* Rh₅La₂B₄ [#69]: r2SCAN meta-GGA shear modulus 90.8 GPa, E 234 GPa, Poisson's ratio σ 0.29, D_calc 8.85 g cm⁻³, inverse volume compressibility 186 GPa, universal anisotropy factor A_U 0.19
* Au₈AgCu₂ [#65]: r2SCAN meta-GGA unscreened plasma energy of the conduction electrons 6.62 eV, minimum principal-axis bare plasma energy ħω_p,min 6.45 eV, Q_LSP (−ε′/ε″) at 633 nm 1.6, solar absorptance at zero transmittance 24 %, fraction of daylight transmitted by a 10-nm-thick film 43 %, hyperbolic window width 0.00 eV
* zincblende manganese(II) telluride: r2SCAN+rVV10 compression modulus 42 GPa [experimental value: MnTe (F-43m): bulk modulus = 37 GPa (film, from Brillouin-scattering elastic constants)]
* tantalum(V) oxybromide (TaOBr₃) [#12]: r2SCAN+rVV10 E(VB) − E(VB−1) 0.01 eV
* AuAgCa [#12]: r2SCAN meta-GGA density of states at the Fermi level 0.32 per eV per atom
* SrCu₂Se₂O₆Cl₂ [#4]: r2SCAN meta-GGA elastic stiffness C11 97.2 GPa, elastic stiffness C12 26.9 GPa, elastic stiffness C13 25.1 GPa, elastic stiffness C22 59.0 GPa, elastic stiffness C23 39.9 GPa, elastic stiffness C33 82.4 GPa
* BaLaCuSi3 [Fmmm]: r2SCAN meta-GGA atomic volume 23 Å³/atom
* NpCl₂F [#8]: r2SCAN+rVV10 magnitude of m_s(Np) with SOC 3.35 μ_B, net spin moment μ_S from a spin-orbit calculation 3.88 μB per formula unit